Compound; Symmetry; System; Theory; Mean atomic volume [A^3/atom]; experimental value
SiC; P3m1; -1% uniaxial strain along [1-100]; PET-OMAD-S (machine-learned potential); 10.6; unstrained SiC (R3m): volume 10.33 Å³/atom (diffraction)
zinc-blende CdS; F-43m; (001) in-plane biaxial strain of +2.4%; WC; 25.0; unstrained CdS (F-43m): volume 24.81 Å³/atom (diffraction)
ordered Ga0.5Al0.5N; R-3m; (11-20) in-plane biaxial strain of +2%; PET-OMat-S (machine-learned potential); 9.4; -
RuPtAgTa; F-43m; -; DFT-r2SCAN; 15.7; -
zinc-blende MgTe; -; -; DFT-PBE; 34.4; MgTe (P63mc): volume 33.00 Å³/atom (diffraction)
cubic CsGeBr3; -; -; MACE-MPA-0 (machine-learned potential); 35.7; -
Li; Im-3m; -2.25% biaxial strain in the (111) plane; DFT-PBEsol; 19.6; unstrained Li (Im-3m): volume 21.05 Å³/atom (20 K, diffraction)
rock-salt RbI; -; -; PET-OMAD-S (machine-learned potential); 48.5; volume 49.47 Å³/atom (diffraction)
Ta2Si; I4/mcm; at a pressure of 8 GPa; PET-OMAD-S (machine-learned potential); 15.2; -
rock-salt BaSe; -; (001) in-plane biaxial strain of +1%; DFT-PBEsol; 35.9; unstrained BaSe (Fm-3m): volume 35.94 Å³/atom (diffraction)
zinc-blende BeS; F-43m; at 9 GPa; DFT-PBEsol; 13.1; -
Pb2Si; Fm-3m; -; DFT-PBEsol; 28.5; -